Calculated properties

According to PET-OMat (a learned potential that was trained on PBE), at its own relaxed structure and not DFT's, cotunnite-type CaH₂ has a ΔEf of -0.55 eV per atom. Experimentally, it has a formation enthalpy of -189 kJ/mol (298.15 K).
At the PET-OMat (a learned potential that was trained on PBE), at its own relaxed structure and not DFT's level, C15 Ir₂Y shows a ΔEf of -0.82 eV per atom. When it is measured, the formation enthalpy is -178.2 kJ/mol, or -0.6156 eV/atom (powder, direct synthesis calorimetry at 1473 K).
At the DFT (r2SCAN) level, B2 ZrCo (space group Pm-3m) shows a ΔEf of -0.32 eV per atom. Experiment gives it a formation enthalpy of -71.6 kJ/mol (298 K, direct synthesis calorimetry).
At the r2SCAN+D3 level, tephroite (Mn₂SiO₄) (remark: D3 may have made this false) shows a ΔEf of -2.47 eV per atom. When Mn2SiO4 (Pnma) is measured, the formation enthalpy is -1730.5 kJ/mol (298 K).
According to DFT (r2SCAN), Li2BeF4 (space group R-3) has a ΔEf of -3.34 eV per atom. As measured, it has a formation enthalpy of -2274 kJ/mol (298 K).
According to revPBE, Na3Sn2ClF6 (space group R-3c) has a ΔEf of -2.30 eV per atom.
At the hybrid DFT (HSE06) level, delta-Y₂S₃ shows a ΔEf of -2.32 eV per atom. In the lab, it shows a formation enthalpy of -1180 kJ/mol (298 K).
According to hybrid DFT (HSE06), orthorhombic CrAg₂O₄ has a ΔEf of -0.90 eV per atom. Experimentally, it has a formation enthalpy of -731.74 kJ/mol, or -1.0834 eV/atom (298 K).
According to HSEsol, Heusler MnRh₂Ge has a ΔEf of -0.81 eV per atom.
At the DFT (PBEsol) level, BaV₂O₈Se (space group No. 62) shows a ΔEf of -2.20 eV per atom.
According to MACE-MPA-0 (a learned potential that was trained on PBE), at its own relaxed structure and not DFT's, α-BeH2 (space group Ibam) has a ΔEf of -0.05 eV per atom. As measured, BeH2 (phase not stated) has a formation enthalpy of -19.05 kJ/mol (298 K).
At the HSEsol level, epsilon-TeI₄ shows a ΔEf of -0.11 eV per atom. As measured, TeI4 (phase not stated) has a formation enthalpy of -42 kJ/mol (298 K, e.m.f. of galvanic cells).